Calculated properties

According to SevenNet-0 (machine-learned potential), Co₃BN₃ (P4/mmm, #123) (remark: not the ground state) has a formation energy from the elements of 0.20 eV atom⁻¹. At the GFN1-xTB (tight binding) level, ZrSi₅N₈ (I4̄, #82) (remark: doubtful: the cell is unstable against strain in DFT) shows an elastic constant C44 of 74.86 GPa, a Hill-averaged Poisson ratio of 0.361, a longitudinal wave velocity of the polycrystalline aggregate of 8.599 km s⁻¹, an isotropic aggregate V_S of 4.007 km s⁻¹ and a Debye temperature (elastic) of 603.5 K. At the EAM (force field) level, the Cu-Al compound CuAl₂ (Fm3̄m, #225) (using the PtAl₂ cell parameters) (remark: without LO-TO splitting) shows a highest phonon wavenumber at q = 0 (without LO–TO splitting) of 237 cm^-1. In the lab, Sb (P63/mmc) shows a volume of 25.11 Å³/atom (diffraction). According to PBE, Sb (P6₃/mmc, #194) has a volume of 30.2 Å³ per atom.